{"formula": "L12 Ni3Ge", "xc": "LDA", "volume [Å3/atom]": 11}
{"formula": "Mg2ZnSnSe4", "sg": "Pmm2", "xc": "GGA-PBEsol", "volume [Å3/atom]": 21}
{"formula": "Ru7Al", "sg": "Fm-3m", "xc": "r²SCAN", "volume [Å3/atom]": 14}
{"formula": "Rb2Ag2HfSe4", "sg": "C222", "xc": "rMS-RPBEl", "volume [Å3/atom]": 32}
{"formula": "NdAlH6", "sg": "R-3m", "xc": "GGA-PBEsol", "remark": "not the ground state", "volume [Å3/atom]": 9}
{"formula": "Zr3Rh2Ga4", "sg": "P-6", "xc": "PET-OMAD-S (machine-learned potential)", "volume [Å3/atom]": 17}
{"formula": "SrAuBi", "sg": "R3m", "measured": "SrAuBi (P63/mmc): volume = 28.80 Å³/atom (diffraction)", "xc": "GGA-PBEsol", "volume [Å3/atom]": 30}
{"formula": "PoBiBr", "sg": "P3m1", "case": "+3% uniaxial strain parallel to [11-20]", "xc": "HSE06+D3", "volume [Å3/atom]": 36}
{"formula": "Sr2Mn3Bi2O2", "sg": "I4/mmm", "case": "AFM, alternating (100) planes", "xc": "GGA-PBEsol", "volume [Å3/atom]": 19}
{"formula": "β-mercury sulfide", "sg": "F-43m", "case": "+3.6% uniaxial strain parallel to [110]", "measured": "unstrained HgS (F-43m): volume = 25.05 Å³/atom (diffraction)", "xc": "Stillinger-Weber (force field)", "volume [Å3/atom]": 25}
{"formula": "U2Ta", "sg": "P6/mmm", "xc": "MS1", "volume [Å3/atom]": 18}
{"formula": "Ni2CoCuSn4", "sg": "P-3m1", "xc": "HSE06", "volume [Å3/atom]": 17}
{"formula": "RuRh2In3", "sg": "I4/mmm", "case": "+2.25% (001) biaxial strain", "xc": "GGA-PBEsol", "volume [Å3/atom]": 17}
{"formula": "PtNi4Al5", "sg": "P4/m", "xc": "EAM (force field)", "remark": "doubtful: it relaxed to a cell whose proportions differ from the given one's by over 8%", "volume [Å3/atom]": 14}
{"formula": "W3ZrS7Te", "sg": "P3m1", "xc": "rev-vdW-DF2", "volume [Å3/atom]": 20}
{"formula": "ZrMoNi2Si4", "sg": "P4mm", "xc": "vdW-DF3-opt2", "volume [Å3/atom]": 14}